Calculated properties

| Formula | Space group | Functional | Remark | Pugh's ratio B/G | Longitudinal wave velocity [km/s] | Speed of sound (transverse waves) [km/s] | Average sound velocity [km/s] | θ_D [K] | Minimum lattice thermal conductivity [W/mK] | expt. |
|---|---|---|---|---|---|---|---|---|---|---|
| Sr2Ca2IrO6 | C2 | r2SCAN | - | 2.38 | 5.47 | 2.84 | 3.18 | 394 | 1.1 | - |
| CaYPdPt | Amm2 | r2SCAN | metallic, and in good metals electrons carry most of the heat | 2.61 | 3.87 | 1.95 | 2.18 | 230 | 0.54 | - |
| SrPt3In2 | P6/mmm | r2SCAN | metallic, and in good metals electrons carry most of the heat | 2.09 | 4.05 | 2.19 | 2.44 | 264 | 0.62 | - |
| galena (PbS) | Fm-3m | r2SCAN+rVV10 | - | 1.84 | 3.72 | 2.09 | 2.33 | 233 | 0.50 | longitudinal speed of sound = 3450 m/s (300 K, ultrasonic pulse-echo), transverse speed of sound = 1910 m/s (NaCl type), mean speed of sound = 2.128 km/s, Debye temperature = 225 K (cubic NaCl, calorimetric, 3-D Debye fit to heat capacity, 50 K to room temperature) |
| tetragonal ScFeNiP2 | I-4m2 | r2SCAN | metallic, and in good metals electrons carry most of the heat | 1.71 | 7.09 | 4.06 | 4.51 | 572 | 1.5 | - |
| hexagonal Mg3IrIn3Ge2 | P-62m | r2SCAN | metallic, and in good metals electrons carry most of the heat | 2.95 | 3.91 | 1.89 | 2.13 | 232 | 0.57 | - |
| monoclinic Ag3SiP7 | P21/m | r2SCAN | - | 2.00 | 5.39 | 2.95 | 3.29 | 369 | 0.89 | - |
| Sr2Pt6BAs | I4mm | r2SCAN | metallic, and in good metals electrons carry most of the heat | 2.73 | 3.89 | 1.93 | 2.17 | 245 | 0.62 | - |